DFT results

When Ti4MoPt in P4/mmm is calculated with HSE03, the N(E) within ~0.4 eV of EF is 1.025 states/eV per atom.

We ran OFR2 on AgCu2Br4 in I-4 (on the lattice of AgCu2I4) and found that its N(E) within ~0.2 eV of EF is 1.193 states/eV per atom.

We ran MS2 on NbAl in Fd3̄m, no. 227 and found that its calculated band gap is 0.00 eV.

When NbIr₂Cu in I4/mmm, no. 139 is calculated with PET-OMat-S (machine-learned potential), the volume is 14.8 Å³ per atom.

When In₅N₃As₂ in C2, no. 5 is calculated with hybrid DFT (HSE06), the volume is 19.7 Å³ per atom.

We ran MS1 on Zn₄La in I4/mmm, no. 139 and found that its N(E) within ~0.2 eV of EF is 0.297 states/eV per atom.

We ran hybrid DFT (HSE06) on Cu₄ZnAl in C2/m, no. 12 (+0.75% biaxial strain parallel to (100)) and found that its N(E) within ~0.2 eV of EF is 0.217 states/eV per atom, its E_strain is 1.033 meV per atom and its average in-plane stress (σxx + σyy)/2 (tensile > 0) is 1.675 GPa.

When ordered Hg₀.₇₅Cd₀.₂₅S₀.₂₅Se₀.₇₅ in R3m, no. 160 is calculated with DFT (r2SCAN), the volume is 22.8 Å³ per atom.

When NaH₄WNS₄ in I4̄, no. 82 is calculated with optPBE-vdW, the volume is 19.1 Å³ per atom.

We ran DFT (PBEsol) on HfTa₂MoO₆ in R3, no. 146 (remark: doubtful; without LO-TO splitting) and found that its maximum zone-center phonon frequency (no LO-TO splitting) is 592 cm-1.

We ran DFT (r2SCAN) on MgZn₅SSe₅ in Cm, no. 8 and found that its volume is 22.0 Å³ per atom.

We ran hybrid DFT (HSE06) on Mg₂Hg₄Te₃Se₃ in P1, no. 1 and found that its calculated band gap is 0.84 eV.

When ordered MgBiS₂Br₀.₅Cl₀.₅ in Cm, no. 8 is calculated with r2SCAN+D4, the volume is 23.1 Å³ per atom.

When Sr₃Ga₃Ge₂SbO₁₄ in P321, no. 150 is calculated with PBEsol+D3(BJ) (remark: doubtful: it includes the strain energy of another functional's geometry), the formation energy is -2.24 eV/atom.

We ran DFT (PBEsol) on GeO₂ (germanium dioxide) in Pna2₁, no. 33 ([100] axis strained uniaxially by +1%) and found that its wavenumber of the lowest-lying optical phonon at the Brillouin zone centre (negative if imaginary) is 85.82 cm-1, its relative permittivity εr (electronic contribution, averaged over directions) is 2.873 and its zero-frequency electronic refractive index (directional average) is 1.695. As measured, unstrained GeO2 (P42/mnm) has an electronic permittivity of 4.4 (along c). As measured, unstrained GeO2 (amorphous) has a refractive index of 1.607 (at 589 nm).

We ran hybrid DFT (HSE06) on ordered Mg₀.₄Zn₀.₆S₀.₂Te₀.₈ in R3m, no. 160 and found that its calculated band gap is 2.13 eV.